Calculations on the scandium oxide Sc₃O₄ in Cmcm with DFT-r2SCAN yield a computed energy gap of 0.00 eV.

Calculations on CsSc2TaO6 in R-3 with DD-RSH-CAM with spin-orbit coupling yield a computed energy gap of 8.09 eV.

Calculations on CuAuInGaTe4 in I-4 with DFT-HSE06 yield a computed energy gap of 0.70 eV.

With DFT-HSE06, we obtain for Ba2WO5 in Pnma a computed energy gap of 4.36 eV. As measured, it has a band gap of 3.9 eV (powder, UV-vis diffuse reflectance).

With DFT-HSE06, we obtain for Se₂TeZn in I4̄3m a computed energy gap of 1.29 eV.

With DFT-HSE06, we obtain for Be₂GeLa₂O₇ in P4̄2₁m a computed energy gap of 6.01 eV.

Calculations on SbTe₂Zn₃ in P3m1 with r²SCAN+rVV10 yield a computed energy gap of 0.00 eV.

Calculations on the sodium zinc niobium oxide Na₂ZnNb₄O₈ in R3̄m with DFT-HSE06 yield a computed energy gap of 1.74 eV.

Calculations on the yttrium nickel zirconium oxide Y₄Ni₃ZrO₁₄ in Pmna with r²SCAN+U yield a computed energy gap of 0.84 eV.

With DFT-r2SCAN, we obtain for BaZn2As2 in P-3m1 a computed energy gap of 0.54 eV. Measurements on BaZn2As2 (tetragonal ThCr2Si2-type (beta), I4/mmm) find a band gap of 0.23 eV (ceramic, four-probe dc conductivity).

Calculations on the titanium cobalt boride TiCoB in P6̄2m with DFT-r2SCAN yield a computed energy gap of 0.00 eV.

Calculations on NO₃Y₃ in R3̄m with DFT-HSE06 yield a computed energy gap of 3.34 eV.

With r²SCAN0, we obtain for Cs₆Lu₈O₁₈ in P1̄ a computed energy gap of 4.19 eV.

Calculations on the magnesium cadmium arsenide MgCd₂As₂ in Ibca with DFT-r2SCAN yield a computed energy gap of 0.57 eV.

Calculations on B₁₂Ge₂Mg in Imma with TASK yield a computed energy gap of 1.17 eV.

With DFT-r2SCAN, we obtain for the cesium iron telluride CsFe₄Te₄ in Cmmm a computed energy gap of 0.00 eV.